DFT results

According to HSE, Mn$_{2}$Ru$_{5}$RhGa$_{4}$ (Cm, No. 8) (remark: not the ground state) has a theoretical band gap of 0.00 eV.
According to HSE, Pb$_{2}$GeMgTe$_{4}$ (Cmmm, No. 65) has a theoretical band gap of 0.24 eV.
At the HISS level, ordered Mg$_{0.5}$Zn$_{0.5}$Pt$_{3}$ (Fm-3m, No. 225) (-2.4% biaxial strain parallel to (111)) shows a theoretical band gap of 0.00 eV.
According to HSE, FeCo$_{2}$Ni (I-4m2, No. 119) (+0.8% biaxial strain parallel to (001)) has a theoretical band gap of 0.00 eV.
According to rev-vdW-DF2, AsSb$_{5}$ (Cm, No. 8) (-1.6% biaxial strain parallel to (001)) has a theoretical band gap of 0.00 eV.
According to GGA-PBEsol, Ba$_{2}$CoB$_{2}$O$_{6}$ (R-3m, No. 166) ((0001) biaxial strain, ε$_{∥}$ = +3.6%, ε$_{⊥}$ = 0) has a theoretical band gap of 0.00 eV.
According to PBEsol+DMFT, CaPbHfNbO6 (P4/nmm) has a theoretical band gap of 0.00 eV.
According to HSE06+D3, BaIn$_{2}$O$_{4}$ (R-3m, No. 166) (remark: doubtful: two programs disagree under rev-vdW-DF2) has a theoretical band gap of 2.40 eV. When BaIn2O4 (monoclinic, P21/c) is measured, the band gap is 2.8 eV (powder, diffuse reflectance).
At the SOGGA level, Ti$_{3}$NbC$_{2}$N$_{2}$ (R-3m, No. 166) shows a theoretical band gap of 0.00 eV.
At the HSE level, Mo$_{2}$RhAl (P4/mmm, No. 123) (with the lattice vectors of Mo$_{2}$RhCo) shows a theoretical band gap of 0.00 eV.
At the DSH level, Fr$_{3}$CuAg$_{2}$P$_{2}$ (C2/m, No. 12) shows a theoretical band gap of 2.28 eV.
At the HSE12s level, epsilon-ditungsten carbide (+1.6% uniaxial strain parallel to [0001]) shows a theoretical band gap of 0.00 eV. Experimentally, unstrained W2C (orthorhombic, Pbcn) has a band gap of 0 eV (metallic, no gap).